Ge2SSe in Cm by PBEsol → a-axis length 6.794 angstrom, b 3.840 angstrom, unit cell dimension c 6.638 angstrom
Zn2SSe in R3m by PBEsol → a-axis length 3.887 angstrom, unit cell dimension c 19.07 angstrom, ρ_calc 4.828 g/cm³, average nearest-neighbor distance 2.350 angstrom, separation of the closest pair of atoms 2.317 angstrom
PdPtSe2S2 in P-1 by PBEsol → V/N 20.7 Å³/atom
NiAs-type CrSb in P63/mmc, (11-20) surface, 8.0 Å film by PET-OMat-S (machine-learned potential) → surface formation energy 1.00 J/m2
Cd2HgSeTe2 in P3m1 by Stillinger-Weber (force field) → V/N 31.8 Å³/atom
Al6As4SbP in Cm by r²SCAN → theoretical electronic band gap 1.61 eV
Fe2P in P-62m by PBEsol → maximum local spin moment 2.062 Bohr magnetons [measured: ordered moment 1.7 μB (single crystal, for Fe, 77 K, polarized neutron diffraction at liquid-nitrogen temperature)]
L12 Ni3Mn by PBE → average DOS within approximately ±0.2 eV of the Fermi level 1.036 states/eV per atom, spin polarization near EF 10.10 %, maximum local spin moment 3.057 Bohr magnetons [measured: ordered moment 3.2 μB (for Mn, ordered alloy)]